| Crystal | Space group | Case | expt. | Theory | Remark | Incompressibility [GPa] |
|---|---|---|---|---|---|---|
| Ni3Ti3GeSi2 | No. 189 | - | - | MACE-MPA-0 (machine-learned potential) | - | 149 |
| TaCu3Se4 | No. 215 | - | - | r²SCAN+rVV10 | - | 41 |
| TiN | - | fixed VN cell | unstrained TiN (rock-salt, Fm-3m): bulk modulus = 318 GPa | MACE-MPA-0 (machine-learned potential) | - | 507 |
| Al2CoFe | No. 225 | - | - | PBE | - | 180 |
| Al3PAs2 | No. 44 | - | - | GFN1-xTB (tight binding) | - | 68 |
| Pt | - | - | bulk modulus = 279 GPa | PBEsol | doubtful | 284 |
| ordered W0.5Mo0.5GeSi | No. 123 | - | - | PBEsol | - | 206 |
| InSbSe3 | R3m | - | - | MACE-MPA-0+D3(BJ) (machine-learned potential) | - | 38 |
| Fe2MgO4 | No. 227 | - | bulk modulus = 170.5 GPa (spinel, 300 K, powder XRD equation of state) | MACE-MPA-0 (machine-learned potential) | not the ground state | 158 |
| α-PbO2-type GeO2 | - | - | bulk modulus = 256 GPa (powder, diamond-anvil X-ray diffraction) | r²SCAN | - | 263 |
| CuO | No. 131 | - | - | PBEsol | - | 164 |
| CaBr2 | No. 58 | fixed CaCl2 cell | - | PET-OMAD-S (machine-learned potential) | - | 47 |
| PbFeRu2 | No. 225 | - | - | PBEsol | - | 208 |
| ordered In0.75Ga0.25Se0.75S0.25 | No. 156 | - | - | PET-OMAD-S+D3(BJ) (machine-learned potential) | - | 36 |
| BiSnInAg9 | No. 38 | - | - | MACE-MPA-0 (machine-learned potential) | - | 65 |
| InSc2Y2N5 | No. 160 | - | - | PET-OMat-S+D3(BJ) (machine-learned potential) | - | 179 |
| Sn6S3SeTe2 | C2/m | - | - | PET-MAD-S 1.6 (machine-learned potential) | - | 37 |
| CdLi3 | No. 225 | - | - | revPBE+D3(BJ) | - | 28 |
| FeNiTi2O6 | R3 | - | - | PET-OMat-S (machine-learned potential) | - | 165 |
| B2 GaIr | - | - | - | SevenNet-0 (machine-learned potential) | - | 206 |
| PbSi11 | No. 156 | - | - | GFN1-xTB (tight binding) | - | 71 |
| lonsdaleite (C) | No. 194 | - | C (diamond, Fd-3m): bulk modulus = 442 GPa | PBEsol | - | 451 |
| rock-salt HfN | No. 225 | - | bulk modulus = 260 GPa | LDA | - | 311 |
| ScBi2AlO6 | R3 | - | - | SevenNet-0 (machine-learned potential) | - | 102 |